Calculated properties

formula  symmetry  case  experiment  functional  result
rhombohedral Na3Sn2ClF6  R-3c, rhombohedral  using the r²SCAN-relaxed structure  optical gap = 3.88 eV (UV-vis-NIR diffuse reflectance edge)  PBE0  theoretical band-gap energy 4.93 eV
tetragonal zircon bismuth vanadate  I41/amd, tetragonal  -  -  r2SCAN+rVV10  shear modulus of a randomly oriented polycrystal 37.4 GPa; E_iso 102 GPa; Poisson's ratio (polycrystalline average) 0.369; elastic modulus C11 218 GPa; elastic modulus C12 48.3 GPa; elastic modulus C13 93.5 GPa
Nb5Si3  I4/mcm  -  a = 10.018, c = 5.072 Å (W5Si3 type)  r2SCAN+D4  lattice constant a 6.574 Å; cell length c 11.856 Å
monoclinic chromium(II) fluoride  P21/c, monoclinic  -  -  BEEF-vdW  net magnetization 1.33 μ_B/atom